DFT results

We ran r2SCAN+rVV10 on potassium platinum carbide (K2PtC2) [P-3m1] and found that its formation energy is -0.17 eV/atom. When ordered NiGe0.5Si0.5 [Pmm2] is calculated with GGA-PBEsol, the lattice constant a is 3.137 Å, the lattice constant b is 3.239 Å, the lattice constant c is 4.751 Å, the density is 7.502 g/cm³, the mean distance to the nearest neighbour is 2.341 Å and the shortest distance between two atoms is 2.310 Å. When hafnium titanium vanadium oxide (HfTi2VO8) [Cmmm] is calculated with GGA-PBEsol, the largest spin moment on one atom is 0.863 μB. We ran RPBE on a (100)-oriented YNi2B2C surface [I4/mmm] (3.5 Å thick film) and found that its work function is 3.82 eV. When orthorhombic CsPbBr3 [Pnma] is calculated with PET-MAD-S 1.6 (machine-learned potential), the volume is 38.5 Å³/atom. As measured, CsPbBr3 (Pnma) has a volume of 39.66 Å³/atom (293 K, diffraction). We ran MACE-MPA-0 (machine-learned potential) on HfNbCN [R3m] and found that its formation energy is -1.15 eV/atom. When Sb3GaSe4Te2 [Cm] is calculated with r2SCAN+D3(BJ), the formation energy is -0.26 eV/atom. When a (11-20)-oriented Cd5S3SeTe surface [R3m] (4.2 Å thick film) is calculated with PET-OMat-S (machine-learned potential), the surface energy is 0.20 J/m2.